FrRb2TaTe4 (I-42m), I222 order by DFT (r2SCAN) -> volume per atom 46 Å³/atom
Ca₃CdO₄ (R-3m) by DFT (PBEsol) -> volume per atom 13 Å³/atom
GeS₂ (germanium disulphide) (P3₁21) by WC -> volume per atom 23 Å³/atom; vs lab value: GeS2 (I-42d): volume 22.88 Å³/atom (diffraction)
CrGa (P2₁3) by MACE-MPA-0 (machine-learned potential) (remark: not the ground state) -> volume per atom 15 Å³/atom; vs lab value: CrGa (R-3m): volume 13.78 Å³/atom (diffraction)
W2Ru (Cmcm) by DFT (r2SCAN) -> volume per atom 15 Å³/atom
CoReO₄ (Cmmm) by DFT (PBEsol) -> volume per atom 10 Å³/atom
ScSbSe3 (P21/m) by rVV10 -> volume per atom 27 Å³/atom
Ba2Bi2O7 (C2/m) by SevenNet-0 (machine-learned potential) -> volume per atom 23 Å³/atom
YF₃ (yttrium(III) fluoride) (P6₃/mmc) by DFT (PBEsol) -> volume per atom 11 Å³/atom; vs lab value: YF3 (Pnma): volume 11.95 Å³/atom (diffraction)
Co₄Pd₃Ni₃ (P3m1), +1% uniaxial strain along [11-20] by DFT (PBEsol) -> volume per atom 12 Å³/atom
Ca₄Zn₂N₂AsP (Pm) by DFT (r2SCAN) -> volume per atom 19 Å³/atom
LaAgF₄ (P4/mmm) by DFT (r2SCAN) -> volume per atom 16 Å³/atom
Zr₂TiS₄Se₂ (P3m1) by rev-vdW-DF2 -> volume per atom 22 Å³/atom
TaCu₂Al₅ (I4/mmm) by DFT (PBEsol) -> volume per atom 14 Å³/atom
CaYAg₂Sn₂ (P-3m1) by SOGGA -> volume per atom 23 Å³/atom
Ta₂Co (I4/mcm), -1.5% uniaxial strain along [110] by DFT (r2SCAN) -> volume per atom 15 Å³/atom; vs lab value: unstrained Ta2Co (I4/mcm): volume 15.49 Å³/atom (diffraction)
ordered Zn₀.₅Hg₀.₅SnSe₂ (P2/m) by DFT (PBEsol) -> volume per atom 23 Å³/atom
Mo₅Ni₄ (I4/mmm), +1% uniaxial strain along [110] by PET-OMat-S (machine-learned potential) -> volume per atom 13 Å³/atom
MgCu₂SiSe₄ (I-42m) by rev-vdW-DF2 -> volume per atom 22 Å³/atom; vs lab value: MgCu2SiSe4 (Pmn21): volume 21.98 Å³/atom (293 K, diffraction)
NbAs₂ (niobium diarsenide) (C2/m), started as C2 by DFT (PBEsol) -> volume per atom 18 Å³/atom; vs lab value: volume 18.01 Å³/atom (295 K, diffraction)
AgCoRhF₆ (P312) by AM05+U -> volume per atom 14 Å³/atom
Mn₇Pd₉ (I4/mmm) by hybrid DFT (HSE06) -> volume per atom 15 Å³/atom
InGa3N3Sb (Cm), -1.2% biaxial strain in the (001) plane by DFT (r2SCAN) -> volume per atom 18 Å³/atom
ordered Hg₀.₅Cd₀.₅S₀.₅Te₀.₅ (R3m), -2% biaxial strain in the (0001) plane by PET-OMat-S (machine-learned potential) -> volume per atom 31 Å³/atom
SC16 gallium monoarsenide by DFT (LDA) -> volume per atom 20 Å³/atom; vs lab value: GaAs (F-43m): volume 22.59 Å³/atom (diffraction)
rock-salt YSe (Fm-3m), -1.6% uniaxial strain along [001] by M06-SX -> volume per atom 24 Å³/atom; vs lab value: unstrained YSe (Fm-3m): volume 23.19 Å³/atom (diffraction)
TiP-type HfAs, +3% biaxial strain in the (0001) plane by PET-OMat-S (machine-learned potential) -> volume per atom 21 Å³/atom
PtPdAuGa (P4mm) by vdW-DF2 -> volume per atom 18 Å³/atom
BaGe4O9 (P321) by MACE-MPA-0 (machine-learned potential) -> volume per atom 14 Å³/atom; vs lab value: BaGe4O9 (P3): volume 13.17 Å³/atom (diffraction)
IrCo₂NiGa₄ (R-3m) by DFT (r2SCAN) -> volume per atom 12 Å³/atom
B1 aluminium antimonide by DFT (PBEsol) -> volume per atom 23 Å³/atom; vs lab value: AlSb (F-43m): volume 28.86 Å³/atom (diffraction)
Ca2MgAg4Cd3 (P-4m2) by DFT (r2SCAN) -> volume per atom 23 Å³/atom